Within PBEsol, Cu4Cl3Br in P3m1 (+2.4% uniaxial strain along [1-100], other dimensions held) is found to have a calculated E$_g$ of 0.47 eV.
Within PBE+U, NbTiO$_4$ in I$\bar{4}$m2 is found to have a calculated E$_g$ of 0.00 eV.
Within WC, Cs2MnS2 in Ibam (+1.5% uniaxial strain along [001]) is found to have a calculated E$_g$ of 1.15 eV.
Na$_3$Cl$_2$I in P$\bar{3}$m1 (ε$_{biax}$ = +0.8% in the (0001) plane) was studied in GW (G₀W₀@LDA), where its calculated E$_g$ equals 5.07 eV.
Measurements on CdK2Se2O6 (R-3m) find a band gap of 4.77 eV (powder, UV-vis diffuse reflectance). CdK$_2$Se$_2$O$_6$ in R$\bar{3}$m was studied in revTPSS, where its calculated E$_g$ equals 3.98 eV.
NbPtTe4 in P2/m was studied in PBE+D3(BJ), where its calculated E$_g$ equals 0.00 eV.
Within r2SCAN, GaTlSTe in Fmmm (at a pressure of 1 GPa) is found to have a calculated E$_g$ of 0.00 eV.
NiLaRbO$_3$ in Imm2 (at a pressure of 2 GPa) was studied in LDA, where its calculated E$_g$ equals 0.17 eV.
W$_2$Ta$_2$Se$_5$Te$_3$ in P3m1 (ε$_{biax}$ = -0.75% in the (0001) plane) was studied in PBE+D3(BJ), where its calculated E$_g$ equals 0.00 eV.
Within GFN1-xTB (tight binding), TiSi$_3$C$_4$ in P$\bar{4}$m2 is found to have a calculated E$_g$ of 0.76 eV.
Within LDA, cubic Na3SbSe4 in I-43m (+2% biaxial strain in the (001) plane, other dimensions held) is found to have a calculated E$_g$ of 0.83 eV.
Within HSE06, GeSc$_2$SeTe$_3$ in Imm2 (ε$_{biax}$ = +3% in the (100) plane) is found to have a calculated E$_g$ of 1.01 eV.
In experiments on PbSeO3 (P21/m), the band gap is 3.17 eV. Within PBE0@PBE, molybdomenite (lead selenite) is found to have a calculated E$_g$ of 4.67 eV.
Within r2SCAN, Th2N2BrCl in P21/m is found to have a calculated E$_g$ of 2.91 eV.
Experimentally, LiCl (Fm-3m) has a band gap of 9.5 eV (rock-salt, approximate). Within GW (G₀W₀@PBE), rock-salt lithium chloride in Fm$\bar{3}$m is found to have a calculated E$_g$ of 8.78 eV.
CdPb3O4 in P4mm was studied in PBE+D3, where its calculated E$_g$ equals 1.33 eV.
Within HSE06@PBE, ordered Sn$_{0.125}$Si$_{0.875}$C in P3m1 is found to have a calculated E$_g$ of 1.75 eV.
In the lab, unstrained NbC (NaCl type, Fm-3m) shows a band gap of 0 eV (a metal, no gap). rock-salt NbC in Fm-3m (-2.4% biaxial strain in the (001) plane, other dimensions held) was studied in LDA, where its calculated E$_g$ equals 0.00 eV.
ordered Ge$_{0.5}$Si$_{2.5}$N$_4$ in R$\bar{3}$m was studied in AM05, where its calculated E$_g$ equals 2.37 eV.
ordered Ga$_{0.5}$Al$_{0.5}$N in R3m (ε$_{biax}$ = +3% in the (11$\bar{2}$0) plane) was studied in PBEsol, where its calculated E$_g$ equals 2.09 eV.
Within B3LYP, AlIn$_2$AsSb$_2$ in Imm2 (-4.5% (001) biaxial strain, out-of-plane dimension fixed) is found to have a calculated E$_g$ of 1.12 eV.
Experimentally, AlP (F-43m) has a band gap of 2.45 eV (300 K). zinc-blende AlP in F-43m was studied in GW (G₀W₀@PBEsol), where its calculated E$_g$ equals 2.33 eV.
Within PBEsol, AuCu2SbO4 in P2/m is found to have a calculated E$_g$ of 0.00 eV.
In the lab, unstrained SiC (6H, P63mc) shows a band gap of 3.05 eV (298 K). 6H-silicon carbide ([11$\bar{2}$0]–[0001] shear strain: +5.4%) was studied in HSE06@PBE, where its calculated E$_g$ equals 2.65 eV.